First-principles data

When TiTaC2 (R-3m) is calculated with DFT-PBEsol (remark: without LO-TO splitting), the top zone-centre optical mode is 728 1/cm.
When ZnTe5 (Pmna) is calculated with PET-OMAD-S (machine-learned potential) (remark: without LO-TO splitting), the top zone-centre optical mode is 166 1/cm.
We ran PET-OMat-S (machine-learned potential) on GeTaCSn (Pmm2) (remark: doubtful: it relaxed to a cell whose proportions differ from the given one's by over 8%; without LO-TO splitting) and found that its top zone-centre optical mode is 622 1/cm.
When WS2 (P63/mmc) (+4.5% axial strain along [1-100] at fixed cross-section) is calculated with GFN1-xTB (tight binding) (remark: without LO-TO splitting), the top zone-centre optical mode is 435 1/cm. In the lab, WS2 (P63/mmc) shows a highest zone-centre phonon of 438 cm⁻¹ (at 300 K, by infrared reflectance, on a pressed pellet).
When LiBO2 (I-42d) (-1% uniaxial strain along [001]) is calculated with DFT-PBEsol (remark: without LO-TO splitting), the top zone-centre optical mode is 959 1/cm.
We ran DFT-PBEsol on MgZnO2 (Cm) (under biaxial strain of +1.5% in the (001) plane) (remark: without LO-TO splitting) and found that its top zone-centre optical mode is 534 1/cm.
We ran PET-OMAD-S (machine-learned potential) on TaVWC2 (R3m) (remark: without LO-TO splitting) and found that its top zone-centre optical mode is 703 1/cm.
We ran BLYP on Pb2ZrTiO6 (I4/m) (remark: without LO-TO splitting) and found that its top zone-centre optical mode is 737 1/cm.